{"compound": "Pb2Ge2S3Se", "space_group": "R-3m, No. 166", "method": "rev-vdW-DF2", "remark": "doubtful: it includes the strain energy of another functional's geometry", "formation energy from the elements [eV atom⁻¹]": -0.5}
{"compound": "Zr2VC3", "space_group": "Immm, No. 71", "system": "on the lattice of Zr2TiC3", "method": "HSE", "theoretical electronic band gap [eV]": 0.0}
{"compound": "Ir5Tl", "space_group": "Cmmm, No. 65", "method": "BLYP", "cell volume per atom [A^3/atom]": 17}
{"compound": "LiLa2RuO6", "space_group": "C2/m", "method": "PBEsol+SOC", "remark": "not the ground state", "largest local magnetic moment (spin contribution) [μB]": 1.876, "largest single-atom μ_orb (magnitude) [μB]": 0.024, "observed": "LiLa2RuO6 (P21/c): ordered moment 2.2 μB (for Ru, give or take 0.2, by neutron diffraction)"}
{"compound": "SrAuGaN", "space_group": "P4/nmm", "method": "GGA-PBEsol", "formation energy from the elements [eV atom⁻¹]": -0.6}
{"compound": "A15 V3Sn", "space_group": "Pm-3n", "system": "-0.5% biaxial strain in the (001) plane", "method": "HSE", "theoretical electronic band gap [eV]": 0.0, "observed": "unstrained V3Sn (A15, Pm-3n): band gap 0 eV (a metal, no gap)"}
{"compound": "Cd2SeTe", "space_group": "I-42d, No. 122", "system": "at 1 GPa", "method": "r2SCAN+SOC", "cell volume per atom [A^3/atom]": 31}
{"compound": "ZrIr2Li", "space_group": "P4/mmm, No. 123", "method": "GGA-PBEsol", "remark": "doubtful", "⟨vF⟩ [10⁵ m/s]": 4.972}
{"compound": "Ba2Li", "space_group": "I4/mcm", "method": "GGA-PBEsol", "cell volume per atom [A^3/atom]": 47}
{"compound": "Na3In3SeS5", "space_group": "P31m, No. 157", "system": "at 1 GPa", "method": "evGW0@r2SCAN", "theoretical electronic band gap [eV]": 3.2}
{"compound": "Na3TeF", "space_group": "Pm-3m, No. 221", "system": "at 4 GPa", "method": "r²SCAN", "lattice parameter a [Å]": 4.518, "theoretical density [g/cm3]": 3.881, "mean nearest-neighbour (NN) spacing [Å]": 2.446, "shortest Te–neighbor distance in the first coordination shell [Å]": 3.195, "distance from tellurium to the furthest atom in its first coordination sphere [Å]": 3.195, "volume strain εV [%]": -9.293, "observed": "Na3TeF (Pm-3m) at ambient pressure: a = 4.703 Å (powder, X-ray diffraction)"}
{"compound": "BaZn3Al", "space_group": "I4mm, No. 107", "method": "PET-OMat-S (machine-learned potential)", "C44 [GPa]": 18.56, "νH": 0.304, "polycrystalline longitudinal sound velocity [km s⁻¹]": 3.576, "transverse acoustic velocity vT in polycrystalline form [km s⁻¹]": 1.898, "elastic Debye temperature θD [K]": 221.8}